Calculated properties

compound & symmetry & case & lab value & theory & remark & result \\
\hline
LiZn2GaMg & I-4m2 & - & - & r2SCAN+SOC & - & volume per atom 19 Å3/atom \\
NiCuIn & F-43m & with the lattice vectors of NiAuIn & - & TM & - & magnetization M 0.0 μB/atom \\
Mo3Ru & Immm & with the lattice vectors of Nb3Ru & unstrained Mo3Ru (A15, Pm-3n): band gap 0 eV (a metal, no gap) & HSEsol+SOC & - & theoretical VBM–CBM gap 0.0 eV \\
Hg2SnGeAsP3 & P1 & - & - & HSE06 & - & electron effective mass 0.03 m₀ \\
TiRhPtAu & Pmmm & - & - & PBEsol & without LO-TO splitting & highest Γ-point phonon frequency 212 1/cm \\
ZrTa5 & Cmmm & - & - & PBEsol & - & compression modulus 180 GPa \\
HfTaCoNi & Amm2 & - & - & r2SCAN-L & - & DOS within ~0.2 eV of E_F 0.491 states/eV per atom; mean magnitude of the group velocity on the Fermi surface 3.248 10⁵ m/s \\
Na2Ga2S3Se & C2 & - & - & HSE06 & - & theoretical direct band gap 3.526 eV \\
Zr2LiAu & P4/mmm & - & - & PBEsol & - & crystallographic density D_x 8.743 g cm⁻³; average nearest-neighbor distance ⟨d_NN⟩ 2.952 Å; cell parameter a 4.175 Å; c lattice constant 4.211 Å; average of the 12 shortest interatomic distances from the Li site 2.960 Å \\
LaPdZnGe2 & I-4m2 & - & - & HISS+SOC & - & DOS within ~0.2 eV of E_F 0.181 states/eV per atom \\
ordered Hf1.5Ti0.5Rh & P4mm & - & - & HSE06 & without LO-TO splitting & highest Γ-point phonon frequency 271 1/cm \\
SnGeSeTe & R3m & at 0.5 GPa & - & HSE06 & - & theoretical VBM–CBM gap 0.6 eV \\
ordered Sn0.375Si0.125Ge0.5 & Cm & pressure: 0.5 GPa & - & optB86b-vdW & - & DOS within ~0.2 eV of E_F 0.106 states/eV per atom \\
Sn6S2Se3Te & C2/m & - & - & PBEsol & - & average of the 6 shortest interatomic distances from the Sn site 2.970 Å \\
CuGaSn & Fmmm & - & - & PET-OMat-S (machine-learned potential) & without LO-TO splitting & highest Γ-point phonon frequency 182 1/cm \\
CaNi2AgZn2 & P-3m1 & on the lattice of CaAu2AgZn2 & - & PBEsol & - & DOS within ~0.2 eV of E_F 0.581 states/eV per atom \\
SrCa3Te4 & Cmmm & - & - & r2SCAN+D3(BJ)-ATM & - & E_f -2.0 eV per atom \\
RuIr3 & I4/mmm & - & - & r2SCAN & - & E_f 0.0 eV per atom \\
FrAu3S2 & C2/m & - & - & PBEsol & - & ε_∞ (isotropic average) 5.931; long-wavelength index of refraction (isotropic average) 2.435 \\
Ca2ZnAl & Cmcm & - & - & PET-OMAD-S (machine-learned potential) & - & Hill shear modulus 21.03 GPa; VRH Young's modulus 53.43 GPa; Hill-averaged Poisson ratio 0.270; longitudinal sound velocity v_l (polycrystalline) 4.745 km s⁻¹; polycrystalline transverse sound velocity 2.662 km s⁻¹; Debye temperature from elastic constants 305.2 K \\
LiGaO2 & I4_1/amd & - & LiGaO2 (Pna21): thermal conductivity 17 W/(m K) (single crystal, 295 K, 3-omega) & r2SCAN & - & average lattice thermal conductivity at 300 K 10.29 W m-1 K-1; lattice thermal conductivity perpendicular to the c axis at 300 K 11.09 W m-1 K-1; isotopically pure lattice thermal conductivity κ_pure at 300 K, averaged over x, y and z 10.34 W m-1 K-1 \\
CdHg2Zn2S5 & R3m & - & - & mTASK & - & electron effective mass 0.20 m₀ \\
CrIrTe & Cmcm & - & - & r2SCAN+rVV10 & - & DOS within ~0.2 eV of E_F 0.350 states/eV per atom \\
TiSiO4 & I-4m2 & - & - & SCAN & doubtful & hole conductivity effective mass (directional harmonic mean) 1.632 m₀ \\
α-Ge3N4 & - & - & - & r2SCAN & - & ω_max(Γ) of the simulation cell 899.9 1/cm \\
Sn2Si & C2/m & - & - & r2SCAN+SOC & - & volume per atom 29 Å3/atom \\
PdCu4 & I4/m & +2.25% [001] uniaxial strain, lateral dimensions fixed & - & vdW-DF-C09 & - & theoretical VBM–CBM gap 0.0 eV \\
Mg2La2Ag3AuAl2 & C2 & - & - & r2SCAN+SOC & - & DOS within ~0.2 eV of E_F 0.709 states/eV per atom \\
CoIr2Si6 & P-3m1 & - & - & HSE06 & - & DOS within ~0.2 eV of E_F 0.271 states/eV per atom \\
RbMgAgTe2 & I-4m2 & -0.5% uniaxial strain along [001] & - & PBEsol & - & strain-induced change in total energy 0.074 meV atom⁻¹; uniaxial normal stress (compression negative) -0.155 GPa \\
CaMgSe2 & R-3m & - & - & LDA & - & E_f -1.7 eV per atom \\
β-PbO2 & P4_2/mnm & +1.5% [100] uniaxial strain, lateral dimensions fixed & unstrained PbO2 (P42/mnm): highest zone-centre phonon 653 cm⁻¹ (Raman) & r2SCAN & without LO-TO splitting & highest Γ-point phonon frequency 623 1/cm \\